Compound; Symmetry; measured; Method; Remark; Result
Ta2NbRu3; Pmma; -; r2SCAN; -; "imaginary part of the interband dielectric function at 3 eV 30; imaginary part of the interband dielectric function at 5 eV 16"
Ni5HfO4(BO3)2; Pnma; -; r2SCAN+U; -; calculated electronic band gap 3.38 eV
KInHfTe3; P21/m; -; r2SCAN+rVV10; -; volume 33.4 Å³ per atom
FrNiBr3; P63/mmc; -; r2SCAN+U+rVV10; -; volume 30.9 Å³ per atom
ZrTiGa2; P4/mmm; -; r2SCAN; -; "imaginary part of the interband dielectric function at 0.5 eV 55; imaginary part of the interband dielectric function at 0.75 eV 41; imaginary part of the interband dielectric function at 1 eV 30; imaginary part of the interband dielectric function at 1.25 eV 27; imaginary part of the interband dielectric function at 1.5 eV 22; imaginary part of the interband dielectric function at 2 eV 17"
Y2NiGe3; Pmm2; -; r2SCAN; -; "imaginary part of the interband dielectric function at 3 eV 15; imaginary part of the interband dielectric function at 5 eV 9.9"
Ba3V2Se3S4; P63; -; r2SCAN+rVV10; -; "shortest V–S bond length 2.12 Å; shortest V–Se bond length 2.28 Å; shortest Ba–S bond length 3.08 Å"
Mg2Co3Zn; R-3m; -; r2SCAN; -; "Co 3d orbital occupancy per atom 7.9; occupied Co 3d band centre relative to E_F -2.21 eV; Zn 3d orbital occupancy per atom 10; occupied Zn 3d band centre relative to E_F -7.41 eV"
Th7Ir3; P63mc; -; r2SCAN; metallic, and in good metals electrons carry most of the heat; "electron thermal conductivity k_e at 300 K (WF law) 2.8 W m⁻¹ K⁻¹; ratio of bulk to shear moduli (K/G) 2.89; longitudinal sound velocity 2.97 km s⁻¹; shear wave velocity 1.45 km s⁻¹; average acoustic velocity 1.62 km s⁻¹; θ_D 160 K; κ_L,min 0.36 W m⁻¹ K⁻¹"
NiAu2InO6; C2/c; -; r2SCAN+U; -; "C44 33.3 GPa; C55 54.3 GPa; C66 89.7 GPa; C15 73.4 GPa; C25 10.6 GPa; C35 7.7 GPa"
Co2NiAl3; P4/mmm; -; r2SCAN; -; "imaginary part of the interband dielectric function at 0.5 eV 61; imaginary part of the interband dielectric function at 0.75 eV 26; imaginary part of the interband dielectric function at 1 eV 20; imaginary part of the interband dielectric function at 1.25 eV 15; imaginary part of the interband dielectric function at 1.5 eV 13; imaginary part of the interband dielectric function at 2 eV 13"
La6SnSb2Te3; C2/m; -; r2SCAN+rVV10; -; bulk modulus K 57 GPa
Ta2Nb5Co6; R-3m; -; r2SCAN; -; "absolute value of eQV_zz/h at the cobalt nucleus 16.6 MHz; highest nuclear quadrupole resonance frequency of cobalt 3.36 MHz"
MgCl2·4H2O; Pbcn; volume 11.25 Å³/atom (200 K, diffraction); r2SCAN+rVV10; -; volume 10.5 Å³ per atom
Li4NiTaO6; C2; -; r2SCAN+U; -; "electron DOS effective mass 4.4 m₀; effective density of states for electrons at T = 300 K 2.3e+20 cm^-3; gap to the next-higher conduction band in the same spin channel 1.53 eV; hole effective mass m_h* 2.9 m₀; hole DOS effective mass 3.5 m₀; valence band effective density of states N_v at 300 K 1.7e+20 cm^-3"
Ba9La2S12; C2/m; -; HSE06; -; bandgap calculated with spin–orbit coupling (SOC) 3.14 eV